compound  symmetry  case  method  remark  result  expt.
hexagonal ScTm  P-6m2, #187  -  MACE-MPA-0 (machine-learned potential)  -  mean atomic volume 27.3 Å³/atom  -
HgMnTe2  Pmmm  -  GGA-PBE  -  magnetic moment 0.00 μB/atom  -
trigonal Al5As3InN3  P3m1, #156  at the lattice parameters of InAl5N3P3  HSE  -  calculated bandgap energy 0.00 eV  -
GeSiO4  Fmmm  -  GLLB-SC  -  effective mass of electrons 0.59 mₑ  -
wurtzite gallium phosphide  -  [11-20] axis strained uniaxially by +2.4%  r²SCAN  -  ΔE vs. the undeformed cell 5.273 meV per atom; applied uniaxial stress (σ > 0 for tension) 3.426 GPa  -
ferroelectric lithium tantalate  R3c, #161  [11-20] axis strained uniaxially by +1%  GGA-PBEsol  -  effective mass of electrons 0.93 mₑ  -
cubic AuInPd2  Fm-3m, #225  -  LDA  -  mean density of states in a window of roughly ±0.2 eV centred on EF 0.371 states/eV per atom; mean Fermi speed 9.174 10⁵ m/s  -
hexagonal Mo3S8W  P-6m2, #187  -  PBE+D3(BJ)  -  effective mass of electrons 0.58 mₑ  -
trigonal CN2Ti2V  P-3m1, #164  -  GGA-PBEsol  doubtful: it includes the strain energy of another functional's geometry  enthalpy of formation -1.32 eV/atom  -
monoclinic GaIn3Se4  Pm, #6  [100] axis strained uniaxially by -3.6%  PBE+D3(BJ)  -  directional harmonic mean hole mass ⟨1/mh*⟩⁻¹ 0.165 mₑ; ΔE vs. the undeformed cell 6.992 meV per atom; applied uniaxial stress (σ > 0 for tension) -2.170 GPa  -
trigonal Al2AsN  P3m1, #156  at the lattice parameters of Ga2NAs  vdW-DF  -  mean density of states in a window of roughly ±0.2 eV centred on EF 0.118 states/eV per atom  -
trigonal BiCuSe2  P3m1, #156  -  vdW-DF-C09  -  mean density of states in a window of roughly ±0.2 eV centred on EF 0.397 states/eV per atom; mean Fermi speed 4.013 10⁵ m/s  -
tetragonal NbTaTe8  P422, #89  -  GGA-PBE  -  cell length a 6.610 Å; lattice parameter c 6.914 Å; ρ 7.118 g/cm3; mean NN distance 2.895 Å  -
trigonal C8Si7Sn  P3m1, #156  -  HSE06@PBE  -  calculated bandgap energy 1.76 eV  -
rhombohedral Pb5SSe4  R-3m, #166  -  GGA-PBE  doubtful  directional harmonic mean hole mass ⟨1/mh*⟩⁻¹ 0.126 mₑ  -
MoW  P3m1  -  r²SCAN  -  mean density of states in a window of roughly ±0.2 eV centred on EF 0.715 states/eV per atom  -
Cd4MnSe5  R3m  -  GGA-PBEsol  -  calculated bandgap energy 0.00 eV  -
hexagonal Ge3Si  P-6m2, #187  -  GGA-PBE  -  enthalpy of formation 0.03 eV/atom  -
TaWMoS6  P3m1  -  LDA  -  calculated bandgap energy 0.00 eV  -
hexagonal InTe (indium monotelluride)  P63/mmc, #194  [11-20] axis strained uniaxially by +1.6%  HSE06@PBE  -  calculated bandgap energy 0.60 eV  InTe (P63/mmc): band gap = 2.1 eV (film, 1 layer, scanning tunnelling spectroscopy)
hexagonal Co3Mn  P-6m2, #187  -  MEAM (force field)  -  elastic tensor component C44 57.95 GPa; Poisson's ratio (Hill) 0.330; longitudinal sound velocity vl (polycrystalline) 5.707 km/s; speed of sound (shear waves, polycrystal) 2.872 km/s; Debye temperature ΘD from the average sound velocity 427.8 K  -
mullite-type Al4Bi2O9  -  +2% (001) biaxial strain  PBE0@PBE  -  calculated bandgap energy 4.84 eV  -
orthorhombic Ag5PdSn2  Pmm2, #25  -  SevenNet-l3i5 (machine-learned potential)  -  enthalpy of formation -0.11 eV/atom  -
MoReS4  -  freestanding sheet, under an in-plane biaxial strain of -0.75%  GGA-PBE  -  calculated bandgap energy 0.00 eV  -